Simulation summary

| formula | space group | method | V/N [Å^3/atom] | lab value |
|---|---|---|---|---|
| SbSI | Pnma | PET-OMat-S+D3(BJ) (machine-learned potential) | 28.9 | volume = 29.49 Å³/atom (diffraction) |
| fcc ytterbium | Fm-3m | DFT-r2SCAN | 38.8 | volume = 41.28 Å³/atom (diffraction) |
| NiAs-type chromium monotelluride | - | DFT-PBEsol | 21.5 | volume = 21.31 Å³/atom (diffraction) |
| bcc lithium metal | - | DFT-PBE | 20.3 | volume = 21.61 Å³/atom (293 K, diffraction) |
| yttria (Y2O3) | R-3c | DFT-PBEsol | 14.3 | Y2O3 (Ia-3): volume = 14.87 Å³/atom (diffraction) |
| magnesium orthotellurate (Mg3TeO6) | R-3 | DFT-PBEsol | 11.1 | - |
| C1 Fe3 Hg1 | Pm-3m | MACE-MPA-0 (machine-learned potential) | 11.8 | - |
| ordered Sn0.5Ge0.5 | P6_3mc | DFT-PBEsol | 28.4 | - |
| trichromium silicide (Cr3Si) | Fm-3m | PET-OMat-S (machine-learned potential) | 11.8 | Cr3Si (Pm-3n): volume = 11.81 Å³/atom (diffraction) |
| Ge2 N4 Si1 | Imma | DFT (LDA) | 9.1 | - |
| Au2 I2 P1 Te3 | Pm | PET-OMAD-S (machine-learned potential) | 28.0 | - |
| cubic double perovskite barium yttrium tantalate | - | MACE-MPA-0+D3(BJ) (machine-learned potential) | 15.3 | - |